C4H4N2O3 (P21/c): calculated and measured properties

Volume. Calculations give 9.75 Å³/atom with r²SCAN+rVV10. Measurements give 10.14 Å³/atom (150 K, diffraction).